Calculated properties

Ta2CN2 (P-3m1, trigonal) (compare: mixture) was studied in DFT-LDA, where its volume in the local-density approximation equals 12.23 Å³ per atom and its E_f (LDA) equals -0.795 eV/atom.
yttrium nickel germanide (YNi2Ge2) (I4/mmm, tetragonal) (compare: unasked) was studied in DFT-LDA, where its volume in the local-density approximation equals 15.15 Å³ per atom and its E_f (LDA) equals -0.782 eV/atom.
Within DFT-LDA, thulium ruthenium boride (TmRu3B2) (P6/mmm, hexagonal) (compare: mixture) (remark: 4f levels left out) is found to have a volume in the local-density approximation of 12.43 Å³ per atom and an E_f (LDA) of -0.484 eV/atom. Experiment gives it a volume of 12.97 Å³/atom (diffraction).
Within DFT-LDA, strontium calcium fluoride (SrCaF4) (P4/mmm, tetragonal) (compare: mixture) is found to have a volume in the local-density approximation of 13.85 Å³ per atom and an E_f (LDA) of -4.193 eV/atom.
Within DFT-LDA, magnesium rhodium hydride (MgRh2H6) (I4/mmm, tetragonal) (compare: mixture) is found to have a volume in the local-density approximation of 8.17 Å³ per atom and an E_f (LDA) of -0.237 eV/atom.
the Pd-Ga compound Pd2Ga (I4/mmm, tetragonal) (compare: structure) was studied in DFT-LDA, where its volume in the local-density approximation equals 13.87 Å³ per atom and its E_f (LDA) equals -0.596 eV/atom. In experiments on Pd2Ga (Pnma), the volume is 14.43 Å³/atom (295 K, diffraction) and the formation enthalpy is -193.2 kJ/mol (powder, direct synthesis calorimetry).
HoSeF (P4/nmm, tetragonal) (compare: structure) was studied in DFT-LDA (remark: 4f levels left out), where its volume in the local-density approximation equals 16.25 Å³ per atom and its E_f (LDA) equals -3.065 eV/atom.
Within DFT-LDA, titanium cobalt boride (TiCoB) (P-62m, hexagonal) (compare: mixture) is found to have a volume in the local-density approximation of 9.71 Å³ per atom and an E_f (LDA) of -0.799 eV/atom.
Within DFT-LDA, rhombohedral potassium hexafluoroarsenate (compare: mixture) is found to have a volume in the local-density approximation of 12.55 Å³ per atom and an E_f (LDA) of -2.649 eV/atom. As measured, it has a volume of 14.17 Å³/atom (291 K, diffraction).
Within DFT-LDA, tetragonal copper manganese arsenide (compare: mixture) is found to have a volume in the local-density approximation of 12.73 Å³ per atom, an E_f (LDA) of 0.038 eV/atom and a largest atomic magnetic moment in the local density approximation of 2.47 μB.
Within DFT-LDA, TlBCl4 (P-1) (compare: structure) is found to have a volume in the local-density approximation of 24.39 Å³ per atom and an E_f (LDA) of -1.056 eV/atom.
iron titanium silicide (Fe2TiSi) (Fm-3m, cubic) (compare: mixture) was studied in DFT-LDA, where its volume in the local-density approximation equals 10.84 Å³ per atom and its E_f (LDA) equals -0.788 eV/atom.
Within DFT-LDA, Ba6Dy3GaO12 (P2/c) (compare: mixture) (remark: 4f levels left out) is found to have a volume in the local-density approximation of 16.01 Å³ per atom and an E_f (LDA) of -3.174 eV/atom.
Within DFT-LDA, SmGaSb2 (C2221) (compare: mixture) (remark: 4f levels left out) is found to have a volume in the local-density approximation of 24.57 Å³ per atom and an E_f (LDA) of -0.685 eV/atom. In the lab, it shows a volume of 25.77 Å³/atom (295 K, diffraction).
Within DFT-LDA, half-Heusler TiNiSi (compare: structure) is found to have a volume in the local-density approximation of 13.63 Å³ per atom and an E_f (LDA) of -0.848 eV/atom. Measurements on TiNiSi (Pnma) find a volume of 13.19 Å³/atom (diffraction).
magnesium hydroxide (Fdd2, orthorhombic) (compare: structure) was studied in DFT-LDA, where its volume in the local-density approximation equals 6.82 Å³ per atom and its E_f (LDA) equals -2.000 eV/atom. In the lab, Mg(OH)2 (brucite, P-3m1) shows a formation enthalpy of -924.5 kJ/mol (298 K, calorimetry). In the lab, Mg(OH)2 (P-3m1) shows a volume of 8.15 Å³/atom (diffraction).
Within DFT-LDA, cubic CaHfF6 (compare: unasked) is found to have a volume in the local-density approximation of 18.33 Å³ per atom and an E_f (LDA) of -4.047 eV/atom.
TaSCl3 (P-1, triclinic) (compare: mixture) was studied in DFT-LDA, where its volume in the local-density approximation equals 23.47 Å³ per atom and its E_f (LDA) equals -1.371 eV/atom.
Within DFT-LDA, the Sc-Ni-Al compound ScNi2Al3 (P6/mmm, hexagonal) (compare: mixture) is found to have a volume in the local-density approximation of 14.20 Å³ per atom and an E_f (LDA) of -0.656 eV/atom.
Within DFT-LDA, LaNiAl2 (Cmcm) (compare: elements) is found to have a volume in the local-density approximation of 18.72 Å³ per atom and an E_f (LDA) of -0.581 eV/atom.
Within DFT-LDA, palladium tin fluoride (PdSnF8) (Imm2, orthorhombic) (compare: mixture) is found to have a volume in the local-density approximation of 12.04 Å³ per atom and an E_f (LDA) of -1.940 eV/atom.
the Os-Ti-Ga compound Os2TiGa (Fm-3m, cubic) (compare: mixture) was studied in DFT-LDA, where its volume in the local-density approximation equals 13.71 Å³ per atom and its E_f (LDA) equals -0.376 eV/atom.
copper zirconium sulfide (CuZr3S6) (R-3, rhombohedral) (compare: mixture) was studied in DFT-LDA, where its volume in the local-density approximation equals 18.67 Å³ per atom and its E_f (LDA) equals -1.461 eV/atom.
L12 YPt3 (compare: elements) was studied in DFT-LDA, where its volume in the local-density approximation equals 16.39 Å³ per atom and its E_f (LDA) equals -1.024 eV/atom. Experiment gives YPt3 (Pm-3m) a volume of 16.93 Å³/atom (diffraction) and a formation enthalpy of -347.6 kJ/mol, or -0.9007 eV/atom (direct synthesis calorimetry).